First-principles data

- CaPd<sub>5</sub> (#191): r2SCAN single-crystal elastic constant C33 241.9 GPa, single-crystal elastic constant C44 53.36 GPa, VRH Poisson's ratio 0.317, longitudinal wave velocity of the polycrystalline aggregate 4.758 km s⁻¹, S-wave velocity of the polycrystalline material 2.462 km s⁻¹, Debye temperature derived from elastic moduli 313.7 K
- PtNiAl<sub>3</sub> (#156): PBE single-crystal elastic constant C33 285.7 GPa, single-crystal elastic constant C44 81.93 GPa
- 2H-WTe2 (P63/mmc): rev-vdW-DF2 single-crystal elastic constant C33 46.87 GPa, single-crystal elastic constant C44 21.14 GPa, VRH Poisson's ratio 0.177
- beta-silicon nitride (#176): PBE single-crystal elastic constant C33 520.4 GPa, single-crystal elastic constant C44 99.67 GPa, VRH Poisson's ratio 0.281, empirically predicted hardness H<sub>V</sub> 18.09 GPa, longitudinal wave velocity of the polycrystalline aggregate 11.21 km s⁻¹, S-wave velocity of the polycrystalline material 6.187 km s⁻¹ [experiment: C33 600 GPa (β, single crystal, single-crystal grains in sintered ceramic), C44 108 GPa (single crystal, Brillouin scattering), Poisson's ratio 0.28 (ceramic, hot-pressed NC-132, with sintering additive, uncorroded), Vickers hardness 1600 kgf/mm², or 15.69 GPa (298 K, hot-pressed, commercial ceramic, second analysis), longitudinal speed of sound 10600 m/s (β, ceramic, sintered, acicular grains in fine-grained matrix); Si3N4 (phase not stated): transverse speed of sound 6204 m/s (ceramic)]
- SnSi<sub>13</sub> (#146), on the lattice of GeSi13: r2SCAN single-crystal elastic constant C33 210.1 GPa, single-crystal elastic constant C44 59.11 GPa, VRH Poisson's ratio 0.242, longitudinal wave velocity of the polycrystalline aggregate 8.239 km s⁻¹, S-wave velocity of the polycrystalline material 4.806 km s⁻¹, Debye temperature derived from elastic moduli 581.5 K
- LiZnC<sub>12</sub> (#191): PBEsol single-crystal elastic constant C33 13.69 GPa, single-crystal elastic constant C44 0.89 GPa, VRH Poisson's ratio 0.202
- rutile-type tungsten dioxide: r2SCAN single-crystal elastic constant C33 547.1 GPa, single-crystal elastic constant C44 161.4 GPa, VRH Poisson's ratio 0.280
- ZrHfO<sub>4</sub> (#119): PBEsol single-crystal elastic constant C33 226.8 GPa, single-crystal elastic constant C44 22.25 GPa, VRH Poisson's ratio 0.393, longitudinal wave velocity of the polycrystalline aggregate 6.136 km s⁻¹, S-wave velocity of the polycrystalline material 2.572 km s⁻¹, Debye temperature derived from elastic moduli 359.4 K
- TaSi<sub>3</sub>C<sub>4</sub> (#156): GFN1-xTB (tight binding) single-crystal elastic constant C33 369.0 GPa, single-crystal elastic constant C44 51.38 GPa, VRH Poisson's ratio 0.308, longitudinal wave velocity of the polycrystalline aggregate 7.217 km s⁻¹, S-wave velocity of the polycrystalline material 3.803 km s⁻¹, Debye temperature derived from elastic moduli 554.0 K
- hexagonal zinc selenide: PBEsol single-crystal elastic constant C33 125.2 GPa, single-crystal elastic constant C44 23.48 GPa
- layered perovskite K<sub>2</sub>MgF<sub>4</sub>: PBEsol single-crystal elastic constant C33 92.75 GPa, single-crystal elastic constant C44 20.35 GPa, VRH Poisson's ratio 0.268, longitudinal wave velocity of the polycrystalline aggregate 5.535 km s⁻¹, S-wave velocity of the polycrystalline material 3.115 km s⁻¹, Debye temperature derived from elastic moduli 421.1 K
- Li<sub>8</sub>GeO<sub>6</sub> (#185): LDA single-crystal elastic constant C33 158.3 GPa, single-crystal elastic constant C44 64.47 GPa, VRH Poisson's ratio 0.229, longitudinal wave velocity of the polycrystalline aggregate 7.644 km s⁻¹, S-wave velocity of the polycrystalline material 4.530 km s⁻¹, Debye temperature derived from elastic moduli 723.6 K
- CdHgS2 (P-4m2): RPBE single-crystal elastic constant C33 57.94 GPa, single-crystal elastic constant C44 23.20 GPa, VRH Poisson's ratio 0.351, longitudinal wave velocity of the polycrystalline aggregate 3.473 km s⁻¹, S-wave velocity of the polycrystalline material 1.663 km s⁻¹, Debye temperature derived from elastic moduli 184.0 K
- MgZnHf2O6 (R3): r2SCAN+rVV10 single-crystal elastic constant C33 242.3 GPa, single-crystal elastic constant C44 56.72 GPa, VRH Poisson's ratio 0.324, longitudinal wave velocity of the polycrystalline aggregate 5.758 km s⁻¹, S-wave velocity of the polycrystalline material 2.939 km s⁻¹, Debye temperature derived from elastic moduli 435.6 K
- Hf<sub>2</sub>WC<sub>3</sub> (#139): PBEsol single-crystal elastic constant C33 655.2 GPa, single-crystal elastic constant C44 181.8 GPa, VRH Poisson's ratio 0.221, longitudinal wave velocity of the polycrystalline aggregate 6.321 km s⁻¹, S-wave velocity of the polycrystalline material 3.785 km s⁻¹, Debye temperature derived from elastic moduli 553.5 K
- PdPtTe<sub>2</sub> (#164): PBE single-crystal elastic constant C33 142.6 GPa, single-crystal elastic constant C44 19.44 GPa, VRH Poisson's ratio 0.405, longitudinal wave velocity of the polycrystalline aggregate 3.580 km s⁻¹, S-wave velocity of the polycrystalline material 1.434 km s⁻¹, Debye temperature derived from elastic moduli 170.8 K